Calculations on a sheet of HfZrS2Te2 with GGA-PBEsol yield a cell length a of 3.680 Å, a cell parameter along the b axis of 6.498 Å, a mean nearest-neighbour (NN) spacing of 2.639 Å, a thickness between the outermost atoms of 3.825 Å and a mean bond length at the S site for 3-fold coordination of 2.540 Å.
Calculations on Au4Al5Ga3 (space group P-43m, cubic) with GGA-PBE yield a cell length a of 6.088 Å.
With GGA-PBEsol, we obtain for P substituting for O (3-fold site) in LaSc2RuO6 (space group R3) (1 in 24) a cell length a of 5.487 Å, a cell length c of 14.79 Å, a ⟨d_NN⟩ (dopant site, 3-fold coordination) of 2.462 Å and a relative change in mean atomic volume of 3.393 %.
With PBE+D3(BJ), we obtain for TaMoSSe3 (space group P3m1, trigonal) (with +1% equibiaxial strain applied parallel to (0001)) a cell length a of 3.354 Å and a cell length c of 12.45 Å.
Calculations on the In_Ir defect (site 1 of 3) in Ir6Pt (space group R-3m, rhombohedral) (In doping level: 4.17%) with GGA-PBE yield a cell length a of 2.759 Å, a cell length c of 47.26 Å, a ⟨d_NN⟩ (dopant site, 12-fold coordination) of 2.786 Å and a relative change in mean atomic volume of 1.146 %.
With GGA-PBEsol, we obtain for Al5P3Sb2 (space group I-4m2, tetragonal) a cell length a of 4.064 Å, a cell length c of 28.67 Å, a volumetric mass density of 3.305 g/cm3, a mean nearest-neighbour (NN) spacing of 2.451 Å and a minimum interatomic distance of 2.407 Å.
Calculations on GeSi2N4 (space group Pm, monoclinic) with GGA-PBE yield a cell length a of 7.808 Å, a cell parameter along the b axis of 2.988 Å and a cell length c of 7.818 Å.
With GGA-PBEsol, we obtain for the Ru_Nb defect in LiNbF6 (space group R-3, rhombohedral) (sublattice concentration 1/4) a cell length a of 5.336 Å, a cell length c of 13.56 Å, a ⟨d_NN⟩ (dopant site, 6-fold coordination) of 1.871 Å and a relative change in mean atomic volume of -6.038 %.
Calculations on LuBi2O4Cl (space group P4/mmm, tetragonal) with GGA-PBE yield a cell length a of 3.855 Å and a cell length c of 9.042 Å. Experiment gives it a = 3.823, c = 8.856 Å (diffraction).
With GGA-PBE, we obtain for the Ga_Si defect (site 3 of 4) in SiO2 (space group C2, monoclinic) (Ga doping level: 12.5%) a cell length a of 7.739 Å, a cell parameter along the b axis of 12.10 Å, a cell length c of 4.973 Å, a ⟨d_NN⟩ (dopant site, 4-fold coordination) of 1.844 Å and a relative change in mean atomic volume of 2.310 %.
Calculations on Sc2AlN3 (space group P-3m1, trigonal) with GGA-PBEsol yield a cell length a of 3.076 Å and a cell length c of 7.476 Å.
With GGA-PBEsol, we obtain for the Ga_Sn defect in SnSiGe2 (space group Pmn2_1, orthorhombic) (sublattice concentration 1/8) a cell length a of 4.053 Å, a cell parameter along the b axis of 8.207 Å, a cell length c of 5.826 Å, a ⟨d_NN⟩ (dopant site, 4-fold coordination) of 2.458 Å and a relative change in mean atomic volume of -1.533 %.
With GGA-PBE, we obtain for Hf5C2N3 (space group R-3m) a cell length a of 3.243 Å and a cell length c of 39.65 Å.
With r²SCAN, we obtain for GaBN2 (space group P3m1, trigonal) a cell length a of 2.885 Å and a cell length c of 14.37 Å.
Calculations on MoCr2Si6 (space group C222, orthorhombic) with GGA-PBEsol yield a cell length a of 4.472 Å, a cell parameter along the b axis of 7.702 Å and a cell length c of 6.406 Å.
With GGA-PBE, we obtain for Zr2AlN (space group P63/mmc) a cell length a of 3.254 Å, a cell length c of 14.40 Å, a volumetric mass density of 5.618 g/cm3, a mean nearest-neighbour (NN) spacing of 2.450 Å and a minimum interatomic distance of 2.271 Å.